Simulation summary

Sr2ZnS3 (space group Pnma, #62), P_S center (site 2 of 3), 1 in 24
functional: PBEsol
theoretical widest gap in the density of states around E_F: 1.385 eV
theoretical energy gap between occupied and unoccupied states: 0.156 eV

InAl6P7 (space group I-4m2, #119), V_P^× center (site 3 of 4), 28-atom cell
functional: HSE06
theoretical widest gap in the density of states around E_F: 1.251 eV
theoretical energy gap between occupied and unoccupied states: 0.000 eV

Gd3InO6 (space group Cmc2_1, #36)
functional: DD-PBE0
theoretical widest gap in the density of states around E_F: 4.157 eV
theoretical energy gap between occupied and unoccupied states: 4.157 eV
largest single-site spin moment (m_max): 6.929 μ_B

ScCd3InO6 (space group R3m, #160), Pb_In center, 1 in 4
functional: HISS
theoretical widest gap in the density of states around E_F: 1.261 eV
theoretical energy gap between occupied and unoccupied states: 0.000 eV

HPbSeBr (space group C2/m, #12), S_Br center, 1 in 6
functional: r²SCAN
theoretical widest gap in the density of states around E_F: 1.977 eV
theoretical energy gap between occupied and unoccupied states: 0.000 eV

ZrSn3SSe7 (space group P1, #1), Se_Sn^× center (site 1 of 3), 24-atom cell
functional: GW (G₀W₀@r²SCAN)
remark: doubtful
theoretical widest gap in the density of states around E_F: 0.404 eV
theoretical energy gap between occupied and unoccupied states: 0.404 eV

SrAg2S2 (space group Fddd, #70)
functional: HSE06
theoretical widest gap in the density of states around E_F: 3.055 eV
theoretical energy gap between occupied and unoccupied states: 3.055 eV

Ag2CuAsO4 (space group P1, #1), Cl_O center (site 3 of 4), 1 in 16
functional: TPSSh
remark: doubtful
theoretical widest gap in the density of states around E_F: 0.637 eV

In6PAs5 (space group R3, #146), Sn_As center (site 2 of 3), 1 in 20
functional: r²SCAN+D3(BJ)
theoretical widest gap in the density of states around E_F: 0.261 eV
theoretical energy gap between occupied and unoccupied states: 0.000 eV

Rb2VF4 (space group I4/mmm, #139)
functional: HSE06
theoretical widest gap in the density of states around E_F: 3.288 eV
theoretical energy gap between occupied and unoccupied states: 3.288 eV
largest single-site spin moment (m_max): 2.433 μ_B

Cs2H2Hg3OI8 (space group P1), Ga substituting for Hg (4-fold site), 1 in 6
functional: GAM
theoretical widest gap in the density of states around E_F: 1.675 eV
theoretical energy gap between occupied and unoccupied states: 0.000 eV

BiGaTeO6 (space group P312), Ge substituting for Ga, 1 in 6
functional: LDA
theoretical widest gap in the density of states around E_F: 2.118 eV
theoretical energy gap between occupied and unoccupied states: 0.000 eV
measured: undoped BiGaTeO6 (P312): band gap = 3.49 eV (298 K, UV-vis diffuse reflectance)